First-principles data

Au5AgPd2Hf4 (I4mm), I4mm configuration, 40% heteroatomic pairs
functional: r2SCAN
lattice parameter a: 4.967 Å
c-axis lattice parameter: 17.37 Å
ρ: 15.65 g/cm^3
average distance from each atom to its closest neighbor: 2.832 Å

CuGeF6 (P-1)
functional: PBEsol+DMFT
largest paramagnetic-state d-shell local moment at long times: 0.969 μ_B
largest unscreened (instantaneous) d-shell local moment: 0.986 μ_B

Ti3HfSi2C6 (P3m1), uniaxial strain ∥ [11-20]: +1.6%
functional: PBEsol
energy relative to the unstrained structure: 1.952 meV/atom
longitudinal stress in uniaxial tension (+) or compression (−): 3.333 GPa

Ni2CoGaO6 (R3)
functional: MS1
calculated energy band gap: 0.61 eV

Al5NiMoTi (P2)
functional: MS-PBEl
remark: doubtful: it includes the strain energy of another functional's geometry
formation energy from the elements: -0.33 eV/atom

Pb2Be2SSe3 (P3m1)
functional: HSE06
formation energy from the elements: -0.56 eV/atom

TaBiBa2O6 (Amm2)
functional: PBEsol
volume: 16.6 Å³ per atom

Ga2Sr3S6 (I4/mmm)
functional: PBEsol
average DOS within approximately ±0.4 eV of the Fermi level: 0.164 states/eV per atom

Au2RuMg3 (P4/mmm)
functional: PET-OMat-S (machine-learned potential)
frequency of the lowest Γ-point optical mode (negative values denote imaginary frequencies): 65.93 1/cm

Zn2SrO3 (Immm)
functional: HLE16
average electronic part of the relative permittivity: 3.549
long-wavelength refractive index n_∞ averaged over polarisation directions: 1.884

W3NbSSe7 (P3m1), pressure: 1.5 GPa
functional: GFN1-xTB (tight binding)
average DOS within approximately ±0.4 eV of the Fermi level: 0.333 states/eV per atom

TiZnCu2S4 (Pmn21)
functional: CAM-B3LYP
calculated energy band gap: 4.80 eV

C6H8Al2O4 (P-1), -1% uniaxial strain along [001]
functional: rVV10
energy relative to the unstrained structure: 0.023 meV/atom
longitudinal stress in uniaxial tension (+) or compression (−): -0.073 GPa

MoTi4GeSi2 (Cmmm)
functional: PBEsol
compression modulus: 162 GPa

UFe3B2 (P6/mmm), +4.5% biaxial strain in the (0001) plane, other dimensions held
functional: PBEsol
remark: without LO-TO splitting
maximum zone-center phonon frequency (no LO-TO splitting): 623 1/cm

Ir2ZnGe (Fm-3m)
functional: LDA (VWN)
average DOS within approximately ±0.2 eV of the Fermi level: 0.398 states/eV per atom

Pd2PtCoSi5 (P3m1), uniaxial strain ∥ [0001]: -3%
functional: AM05
calculated energy band gap: 0.00 eV

BiU2N2 (I4/mmm), ε_biax = +0.8% in the (001) plane
functional: r2SCAN
volume: 19.6 Å³ per atom
observed: unstrained BiU2N2 (I4/mmm): volume = 19.37 Å³/atom (diffraction)

CrCsSb2S7 (C2), parallel magnetic moments
functional: PBEsol
maximum site-projected spin moment: 2.520 μ_B

Mn2V6Ti (C2/m)
functional: PET-OMat-S (machine-learned potential)
frequency of the lowest Γ-point optical mode (negative values denote imaginary frequencies): 97.56 1/cm

TiMgP2O8 (C2/m)
functional: r2SCAN
formation energy from the elements: -2.84 eV/atom

Mg2CdZnS4 (Cm), at 1.5 GPa
functional: GLLB-SC
calculated minimum direct band gap: 3.877 eV

InTe2 (P-3m1)
functional: rVV10
calculated energy band gap: 0.00 eV

SiSb4Te7 (P-3m1), +1.2% biaxial strain in the (0001) plane
functional: HSE12s
calculated energy band gap: 0.40 eV